compound	space group	system	functional	remark	result	lab value
hexagonal La3Y3ScPd3	P6_3mc	-	GGA-PBE	-	net magnetic moment 0.1 μB per atom	-
monoclinic strontium metasilicate (SrSiO3)	Cm	-	GGA-PBE	-	energy above competing phases 39 meV/atom	-
orthorhombic Zr5Sn2Sb2	Cmcm	-	r2SCAN meta-GGA	-	calculated band gap 0.0 eV	-
tetragonal Fe2CoZnC	P4/mmm	-	GGA-PBE	-	formation energy 0.0 eV per atom	-
cubic hafnium metal (Hf)	Pm-3n	-	GGA-PBE	-	volume 23 Å³ per atom	Hf (P63/mmc): volume 22.38 Å³/atom (diffraction)
monoclinic K2FeO3	C2/c	-	r2SCAN meta-GGA	-	density 3.33 g/cm³; cohesive energy 4.14 eV/atom	-
triclinic Cu8B24S13	P1	-	r2SCAN meta-GGA	-	electronic permittivity by r2SCAN 7.11	-
monoclinic NaCrH4	Cm	-	r2SCAN meta-GGA	-	net magnetic moment 0.0 μB per atom	-
trigonal Bi2Hf2S7	P-3m1	start: r²SCAN	GW (G₀W₀@r2SCAN)	-	calculated band gap 1.6 eV	-
tetragonal Fr2AgAsBr6	P4mm	-	r2SCAN+rVV10	-	volume 33 Å³ per atom	-
tetragonal Lu2MgSe4	P4_122	-	r2SCAN+rVV10	-	bulk modulus 52 GPa	-
monoclinic Rb2CrS4	C2/m	-	GGA-PBE	-	volume 31 Å³ per atom	-
orthorhombic Cr5O12	Fmm2	-	r2SCAN+rVV10	-	density 3.68 g/cm³; energy above competing phases 47 meV/atom; cohesive energy 5.06 eV/atom	-
tetragonal Cs2AgBr4	P4/mmm	-	r2SCAN+rVV10	-	net magnetic moment 0.0 μB per atom	-
rhombohedral Cu3TaTe3S	R3m	-	r2SCAN meta-GGA	-	density 6.51 g/cm³; energy above competing phases 2 meV/atom; cohesive energy 4.10 eV/atom	-
MnCr5S8	I-4m2	-	r2SCAN meta-GGA	the magnetic order is undecided	largest atomic moment 4.08 μB; magnetisation 0.50 T; lead of parallel spins over the best other order 0.0 meV per magnetic atom	-